DFT results

- Ta2Se3S, nanosheet: PET-MAD-S 1.6 (machine-learned potential) wavenumber of the lowest-lying optical phonon at the Brillouin zone centre (negative if imaginary) 81.37 cm-1
- Ba2Ni2VF12 (P-1, no. 2): r2SCAN meta-GGA net magnetization 0.2 Bohr magnetons per atom
- CaCdCl4, nanosheet: GGA-PBE E_vac − E_CBM 3.8 eV
- sodium bismuth titanate (R3, no. 146): DFT-LDA calculated minimum direct band gap 2.711 eV; vs expt.: NaBiTi2O6 (alloy, R3c): band gap = 3.26 eV (diffuse reflectance)
- InAlN2 (P3m1, no. 156), on the lattice of InGaN2: GGA-PBEsol mean NN distance 1.994 Å, average of the 4 shortest interatomic distances from the Al site 1.985 Å
- GeSb2Se4, nanosheet: rev-vdW-DF2 (remark: doubtful) ionization potential (IP) 5.8 eV
- HoAgTe2 (I4_1/amd, no. 141): GGA-PBEsol net magnetization 0.9 Bohr magnetons per atom
- Bi2RuFeO6 (Pmm2, no. 25): GGA-PBEsol (remark: doubtful) calculated band gap Eg 0.0 eV
- YSc2N3 (C2/m), +1.5% biaxial strain in the (001) plane: GGA-PBE strain energy 7.182 meV/atom, mean in-plane stress (negative in compression) 5.942 GPa
- B2 AuY (Pm-3m, no. 221): BLYP density of states N(E) averaged over approximately EF ± 0.2 eV 0.584 states/eV per atom, ⟨vF⟩ 6.232 10⁵ m/s, Hill-averaged shear modulus GH 29.37 GPa, Hill-averaged Young's modulus 78.93 GPa, stiffness matrix element C11 118.6 GPa, stiffness matrix element C12 67.20 GPa
- BaSrHf2O6 (Amm2): PBE0@PBE calculated minimum direct band gap 6.417 eV
- AlNbO4 (P-421m): GGA-PBE calculated minimum direct band gap 2.901 eV
- CoGa2Te4 (P-42m, no. 111): PET-OMat-S (machine-learned potential) stiffness matrix element C44 18.88 GPa, highest Γ-point phonon frequency of the simulation cell 216.7 cm-1, Hill-averaged Poisson ratio 0.302, longitudinal sound speed in the polycrystalline material 3.025 km/s, transverse sound velocity vt of the polycrystalline aggregate 1.610 km/s, elastic Debye temperature θD 171.0 K
- Pb3W2O9 (R-3c, no. 167): SCAN (remark: doubtful: it includes the strain energy of another functional's geometry) formation energy -1.8 eV atom⁻¹
- Ge2PBr, nanosheet: r2SCAN meta-GGA E_vac − E_CBM 4.3 eV
- NiCu (Pm-3m, no. 221): DFT-LDA (remark: doubtful) density of states N(E) averaged over approximately EF ± 0.2 eV 1.216 states/eV per atom
- SrCu2O3 (Cmmm, no. 65), -3.6% biaxial strain in the (010) plane, other dimensions held: r2SCAN meta-GGA calculated band gap Eg 0.0 eV
- TaNb3N4 (P-6m2): GGA-PBEsol calculated band gap Eg 0.0 eV
- Sn3CGe2 (I-4m2, no. 119), +2.25% biaxial strain in the (001) plane: MACE-MPA-0 (machine-learned potential) strain energy 6.378 meV/atom, mean in-plane stress (negative in compression) 1.827 GPa
- HfGeTe4 (Cmc2_1, no. 36), -0.75% biaxial strain in the (010) plane: HSE06@PBE calculated minimum direct band gap 0.613 eV
- PdPt3SiGe3 (Pm, no. 6), +1.6% biaxial strain in the (010) plane: GGA-PBEsol cell volume per atom 16 Å^3/atom
- In4PAs3 (Pmm2, no. 25), +3.6% biaxial strain in the (001) plane: PET-OMat-S (machine-learned potential) wavenumber of the lowest-lying optical phonon at the Brillouin zone centre (negative if imaginary) 52.03 cm-1
- GeBiSbS4 (R3m, no. 160): DFT-LDA cell volume per atom 22 Å^3/atom
- Cu3Zn2Al5 (Cm, no. 8), +1.2% uniaxial strain along [001]: PBEsol+D3(BJ) density of states N(E) averaged over approximately EF ± 0.2 eV 0.283 states/eV per atom